Computed values

Calculations on a two-dimensional (2D) nanosheet of scandium chloride (ScCl3) (in the FeCl3 lattice) with DFT (r2SCAN) yield a mean electron effective mass of 1.71 m_e.
Calculations on Zr5C2N3 [R-3m, rhombohedral] (-2.25% (0001) biaxial strain) with DFT (PBEsol) yield a density of states within about 0.2 eV of the Fermi level of 0.258 states/eV per atom.
Calculations on Sn5GeSi10 [P2, monoclinic] (+2% (100) biaxial strain) with DFT (r2SCAN) yield a longest distance from Sn to its first shell of neighbours of 2.743 Å and a strain normal to the (100) plane of -1.659 %.
With HSE06@PBE, we obtain for CaH12O6Br2 [P321, trigonal] (uniaxial strain ε = -1% along [0001]) a calculated smallest direct gap of 5.431 eV.
With DFT (PBEsol), we obtain for MnZnO3 [R32, rhombohedral] (-1.5% (0001) biaxial strain) a net magnetic moment of 0.00 μB/atom.
With DFT (PBE), we obtain for BaCoOSe [Cmcm, orthorhombic] a net magnetic moment of 0.75 μB/atom.
Calculations on Na3Sb [Pmm2] (+2.4% uniaxial strain along [010]) with SCAN (remark: doubtful) yield a density of states within about 0.2 eV of the Fermi level of 0.215 states/eV per atom and a mean Fermi velocity of 7.043 10⁵ m/s.
With DFT (r2SCAN), we obtain for NiAs-type TiSb [P63/mmc] (started as P63/mmc) a lattice constant a of 4.052 Å, a lattice constant c of 6.202 Å, a density of 6.387 g/cm³, a mean distance to the nearest neighbour of 2.807 Å and a shortest distance from Ti to another atom of 2.807 Å. In the lab, TiSb (P63/mmc) shows a = 4.115, c = 6.264 Å (B8_1).
With HSE06@PBE, we obtain for zinc aluminate spinel [Fd-3m, cubic] (under biaxial strain of +3% in the (001) plane, other dimensions fixed) a calculated band gap of 5.16 eV.
With vdW-DF2, we obtain for manganese(II) bromide (MnBr2) [P-3m1, trigonal] (remark: not the ground state) a lowest optical phonon at the zone centre (negative if imaginary) of 82.67 cm⁻¹.
Calculations on NaLaSn2O6 [I-42m] with DFT (PBE) yield a lattice constant a of 5.671 Å, a lattice constant c of 8.285 Å, a density of 6.174 g/cm³ and a mean distance to the nearest neighbour of 2.167 Å.
With DFT (r2SCAN), we obtain for BaLaZr2O6 [Fm-3m, cubic] a shear modulus (Hill average) of 56.72 GPa, a Young's modulus (Hill average) of 153.0 GPa, an elastic constant C11 of 322.1 GPa, an elastic constant C12 of 92.13 GPa, an elastic constant C44 of 33.84 GPa and a Poisson's ratio (Hill average) of 0.349.
Calculations on alpha-alane (aluminum hydride) (-0.8% (0001) biaxial strain) with DFT (PBE) yield a calculated smallest direct gap of 2.293 eV. In experiments on unstrained AlH3 (R-3c), the optical gap is 3.72 eV (powder, UV-vis diffuse reflectance absorption edge).
Calculations on Ge3SiC2 [P3m1, trigonal] with rev-vdW-DF2 yield a volume of 15.5 Å³/atom.
Calculations on YLuAl2O6 [I-42m, tetragonal] with DFT (PBE) yield a volume of 10.1 Å³/atom.
Calculations on GaAl3Se6 [Cm, monoclinic] with DFT (r2SCAN) yield a calculated band gap of 1.38 eV.